Calculated properties

compound	symmetry	system	theory	νH	vL (polycrystal) [km/s]	isotropic aggregate VS [km/s]	ΘD (elastic) [K]	experimental value
Lu2ZnS4	Fd-3m	on the lattice of Lu2CdS4	DFT-PBEsol	0.253	4.208	2.420	279.5	-
galena (lead sulfide)	-	-	DFT-r2SCAN	0.267	3.744	2.111	234.8	Poisson's ratio 0.28 (galena, isotropic mean value for mineral), longitudinal speed of sound 3450 m/s (300 K, ultrasonic pulse-echo), transverse speed of sound 2.05 km/s (from the shear modulus and density), Debye temperature 225 K (cubic NaCl, calorimetric, 3-D Debye fit to heat capacity, 50 K to room temperature)